DFT results

Mg5HgIn3Al (P4mm, #99) by r2SCAN meta-GGA → cell volume per atom 22 Å³/atom
YSnSbO6 (P321, #150) by HSE06 hybrid DFT → cell volume per atom 13 Å³/atom
TlVO2F2 (P21, #4) by r2SCAN meta-GGA → cell volume per atom 16 Å³/atom
Sc2Cl3 (C2/m) by r2SCAN+rVV10 → cell volume per atom 22 Å³/atom
Hf3H2F10 (P-1, #2) by r2SCAN meta-GGA → cell volume per atom 12 Å³/atom
Mg5InSi (P4/mmm) by r2SCAN meta-GGA → cell volume per atom 22 Å³/atom
La2Te (P4/nmm) by r2SCAN+rVV10 → cell volume per atom 32 Å³/atom
Na4ZnPCl3 (P4/nmm, #129) by r2SCAN+rVV10 → cell volume per atom 21 Å³/atom
LuMgNiIn4 (P4/mmm, #123) by r2SCAN meta-GGA → cell volume per atom 21 Å³/atom
CuTa2Se5 (Cmcm, #63) by r2SCAN+rVV10 → cell volume per atom 23 Å³/atom
Sr2(CN2)Cl2 (C2/m, #12) by r2SCAN meta-GGA → cell volume per atom 21 Å³/atom; vs experimental value: volume = 20.98 Å³/atom (diffraction)
GeTe (P63mc) by r2SCAN+rVV10 → cell volume per atom 28 Å³/atom; vs experimental value: GeTe (Fm-3m): volume = 27.27 Å³/atom (diffraction)
Ni3P (R3) by DFT (PBEsol) → cell volume per atom 11 Å³/atom; vs experimental value: Ni3P (I-4): volume = 10.98 Å³/atom (diffraction)
PbLa2S4 (P2221, #17) by r2SCAN+rVV10 → cell volume per atom 24 Å³/atom
Li4InI5 (I4/m, #87) by r2SCAN+rVV10 → cell volume per atom 30 Å³/atom
PrMg2P2 (P-3m1, #164) by r2SCAN meta-GGA → cell volume per atom 22 Å³/atom
Li2PtAu (I4/mmm, #139) by r2SCAN+rVV10 → cell volume per atom 14 Å³/atom
ZnBeSi2O6 (C222, #21) by r2SCAN meta-GGA → cell volume per atom 10 Å³/atom
U2Zr3SnSb3 (P63/mcm, #193) by r2SCAN meta-GGA → cell volume per atom 23 Å³/atom
NaMgPO4 (P21/c, #14) by r2SCAN meta-GGA → cell volume per atom 14 Å³/atom; vs experimental value: NaMgPO4 (P212121): volume = 10.93 Å³/atom (diffraction)
Rb2Po2O5 (Pba2, #32) by r2SCAN meta-GGA → cell volume per atom 19 Å³/atom
CsAgPdCl6 (F-43m, #216) by r2SCAN meta-GGA → cell volume per atom 28 Å³/atom
RuO2 (Pa-3, #205) by r2SCAN meta-GGA → cell volume per atom 9 Å³/atom; vs experimental value: RuO2 (P42/mnm): volume = 10.46 Å³/atom (diffraction)
KBa4Mg2Al3Bi (P-6m2, #187) by r2SCAN meta-GGA → cell volume per atom 35 Å³/atom